DFT results

Q: What does GGA-PBE give for Rh (Fm-3m)?
A: The density of states N(E) averaged over approximately EF ± 0.2 eV is 1.401 states/eV per atom, the average vF is 5.780 10⁵ m/s, the Drude plasma energy ħω_p averaged over directions is 9.833 eV and the orientation-averaged ρλ product is 3.294 10⁻¹⁶ Ω m².
When it is measured, the plasma energy is 4.16 eV (from infrared Drude fit, optical). When Rh (Fm-3m) is measured, the product of resistivity and mean free path is 4.5 10⁻¹⁶ Ω m² (film, by Fuchs' model, Fuchs-Sondheimer fit of resistivity against thickness).

Q: What does PBE0@PBE give for NaYS2 (R-3m)?
A: The computed smallest direct gap is 5.002 eV.

Q: What does GW (G₀W₀@PBE) give for 3R-MoS2 (R3m)?
A: The computed smallest direct gap is 2.256 eV.

Task: estimate the PET-OMAD-S (machine-learned potential) result for Ag3Al5 (P4/mmm) (+2% equibiaxial strain in (001)).
Answer: strain energy per atom 6.355 meV/atom and average in-plane stress (tensile positive) 2.984 GPa

Q: What does r²SCAN give for Ca2ZrTaO6 (P4/mmm)?
A: The ρ is 5.580 g cm⁻³, the mean NN distance is 2.179 Å, the lattice constant a is 4.052 Å, the unit cell dimension c is 8.127 Å and the average distance from the Ca site to its 12 nearest neighbors is 2.868 Å.

Task: estimate the PBE+D4 result for MgAl (Imma) (remark: doubtful: it includes the strain energy of another functional's geometry).
Answer: configurational energy (R-3m ordering taken as zero) -12.68 meV/atom

Q: What does PET-OMat-S (machine-learned potential) give for SrVAs2 (I4/mmm)?
A: The frequency of the lowest Γ-point optical mode (negative values denote imaginary frequencies) is -148.2 cm^-1.

Q: What does rev-vdW-DF2 give for AlB5As6 (Amm2)?
A: The ρ is 3.791 g cm⁻³, the mean NN distance is 1.992 Å, the lattice constant a is 7.251 Å, the lattice constant b is 3.477 Å, the unit cell dimension c is 18.44 Å and the average distance from the As site to the atoms in its nearest-neighbour shell is 1.990 Å.